Task: estimate the MACE-MPA-0 (machine-learned potential) result for trigonal SnGe$_{4}$Si (space group P3m1, trigonal).
Answer: Hill-averaged shear modulus G$_{H}$ 32.05 GPa, E$_{Hill}$ 82.99 GPa, C11 113.0 GPa, C12 44.58 GPa, C13 41.46 GPa and C33 125.4 GPa

Task: estimate the AM05 result for monoclinic Cd$_{4}$SSe$_{2}$Te (space group Cm, monoclinic) (-1% [010] uniaxial strain).
Answer: conduction-band effective mass 0.06 mₑ

Task: estimate the r²SCAN result for monoclinic hafnium niobium nitride (HfNbN$_{2}$) (space group Cm, monoclinic).
Answer: DOS near E$_{F}$ (about ±0.4 eV) 0.321 states/eV per atom

Task: estimate the MACE-MPA-0 (machine-learned potential) result for LaNaTi2O6 (space group P4/mmm).
Answer: Hill-averaged shear modulus G$_{H}$ 95.52 GPa, E$_{Hill}$ 245.3 GPa, C11 330.7 GPa, C12 100.6 GPa, C13 130.3 GPa and C33 319.3 GPa

Experiment gives unstrained Ni2V (Immm) a volume of 11.57 Å³/atom (diffraction).
Q: What does PBEsol give for Pt2Mo-type Ni$_{2}$V (+1.5% [100] uniaxial strain)?
A: The V/N is 11.0 Å³/atom.

Q: What does PBE give for trigonal ordered Hg$_{0.5}$Zn$_{0.5}$Te (space group P3m1, trigonal) ((0001) plane strained biaxially by +1.5%)?
A: The strain perpendicular to the (0001) plane is -0.861 %.

Q: What does PBE give for TiTaRuCo (space group P4mm) (+2% biaxial strain in the (110) plane)?
A: The V/N is 15.0 Å³/atom.

Task: estimate the PET-OMAD-S (machine-learned potential) result for tetragonal sodium zinc mercury bromide (Na$_{2}$ZnHgBr$_{6}$) (space group P4/mmm, tetragonal) (pressurized to 4.5 GPa).
Answer: V/N 27.0 Å³/atom